With GW (G0W0@LDA), we obtain for tetragonal B2NP [No. 115] a calculated E_gap of 1.61 eV.
With WC+SOC, we obtain for cubic KTO (+2.4% biaxial strain in (001), no Poisson relaxation) a calculated E_gap of 1.83 eV. Experiment gives unstrained KTaO3 (Pm-3m) a band gap of 3.5 eV (powder, diffuse reflectance).